First-principles data

| crystal | symmetry | case | expt. | functional | remark | VBM depth below vacuum [eV] |
|---|---|---|---|---|---|---|
| ordered In₀.₇₅Ga₀.₂₅Te₀.₅Se₀.₅ | Cm, #8 | freestanding sheet, 1 layer | - | PBE+D3(BJ) | doubtful | 5.61 |
| In4GaP5 | R3m | (11-20) surface, 6.1 Å film | - | r2SCAN+D3(BJ)-ATM | - | 5.45 |
| Pb2SSe | R-3m | (11-20) surface, 4.3 Å film | - | HSE06 | - | 5.29 |
| Bi4SeTe5 | - | neutral Te vacancy (site 1 of 3) in a sheet, 20-atom cell | - | PBEsol | doubtful | 4.91 |
| alpha-Ga2O3 | R-3c | (0001) surface, 6.7 Å film | - | r2SCAN | - | 7.25 |
| Sr2PdO3 | Immm | (010) surface, 4.0 Å film | - | HSE06 | - | 4.26 |
| Al₂GaSb₃ | P3m1, #156 | (11-20) slab, 6.6 Å film | - | PBE | - | 4.80 |
| beta-HgS | F-43m, #216 | (110) slab, 6.3 Å film | HgS (phase not stated): ionisation energy 5.9 eV (photoelectric threshold) | PBEsol | - | 5.53 |
| InGaSSe | Cm | sheet, 1 layer | - | rev-vdW-DF2 | - | 6.22 |
| ZrSe2 | P21/c | (100) surface, 19.2 Å film | ZrSe2 (P-3m1): ionisation energy 6.12 eV (single crystal, (001) face, photoemission) | LDA | - | 5.73 |
| MgTe | F-43m, #216 | (110) slab, 9.2 Å film | - | r2SCAN | - | 6.14 |
| ordered In₀.₅Ga₀.₅P | Pmn2₁, #31 | (110) slab, 10.7 Å film | - | PBE | - | 4.67 |
| K2PdCl6 | Fm-3m | (111) surface, 17.2 Å film | - | HSE06@PBE | - | 7.87 |
| Al₃AsP₂ | Imm2, #44 | (100) slab, 7.8 Å film | - | PBEsol | - | 5.65 |
| GaN | - | (10-10) slab, 11.0 Å film | GaN (P63mc): ionisation energy 7.5 eV (p-type; sum of electron affinity and band gap) | LDA | - | 6.04 |
| CGeSn₂ | P3m1, #156 | (11-20) slab, 7.9 Å film | - | PBE | - | 4.45 |